compound; space group; system; theory; remark; result; experiment
zincblende CdS; F-43m, cubic; -; PBEsol; doubtful; static dielectric constant 10.2; CdS (wurtzite, zincblende): static permittivity = 8.9 (300 K)
RhRu5Ta6; -; (100)-oriented slab, approximately 12 Å in thickness, {110}-oriented in the parent tetragonal frame, cobalt in place of the outermost ruthenium; HSE03; -; density of states within about 0.2 eV of the Fermi level 0.652 states/eV per atom; -
C11b AlCr2; -; Cd-on-Al substitution (Cd(Al)), site fraction 1/9; HSE06; -; substitution energy 2.18 eV; -
Ti2RuNi2Al5; P4/mmm; -; PBEsol; -; volume 13.7 Å³ per atom; -
(001)-oriented SnGe2 surface; Cmcm, orthorhombic; film thickness: 6.9 Å, termination: H; r2SCAN; -; work function 4.12 eV; -
(11-20)-oriented Ta2Hf2C3 surface; R3m, rhombohedral; film 6.4 angstroms in thickness; HSE06; -; calculated band gap 0.00 eV; -
TiHfO4; Pnc2, orthorhombic; Pd-on-Ti substitution (Pd(Ti)), site fraction 1/4; LAK; doubtful: it includes the strain energy of another functional's geometry; substitution energy 8.98 eV; -
(100)-oriented PdV4 surface; Fmmm, orthorhombic; film 9.2 angstroms in thickness; HSEsol; -; density of states within about 0.2 eV of the Fermi level 0.774 states/eV per atom; -
(100)-oriented In2MgSr2 surface; P4/mbm, tetragonal; film 7.9 angstroms in thickness; PBEsol; -; work function 2.69 eV; -
M-TaYO4; -; Te-on-Ta substitution (Te(Ta)), site fraction 1/4; HISS; doubtful; calculated widest gap near the Fermi level 2.453 eV; undoped TaYO4 (C2/c): band gap = 5.0 eV (transmittance)
Sc2MgGeO6; R3, rhombohedral; -; HSE06; -; "calculated widest gap near the Fermi level 6.284 eV; calculated gap between filled and empty levels 6.284 eV"; -
(11-20)-oriented SnPdAg2 surface; P-6m2, hexagonal; film 9.0 angstroms in thickness; HSE06; -; work function 4.22 eV; -
Al4Cu2Ni3Pt; P3m1, trigonal; Cd-on-Al substitution (Cd(Al)) (next to 3 Al, 2 Ni and 3 Pt), site fraction 1/16; HSE06; doubtful: it includes the strain energy of another functional's geometry; substitution energy 1.64 eV; -
GaFeZr4; P4/mcc, tetragonal; neutral interstitial C (C(i)), calculated in a cell of 24 atoms; PBEsol; -; density of states within about 0.4 eV of the Fermi level 1.123 states/eV per atom; -
Ga5AlPAs2Sb3; Cm, monoclinic; -; r2SCAN; -; volume 25.3 Å³ per atom; -
PdPt5Se12; C2/m, monoclinic; As-on-Se substitution (As(Se)) (site 4 of 4), site fraction 1/24; LDA; -; density of states within about 0.4 eV of the Fermi level 0.245 states/eV per atom; -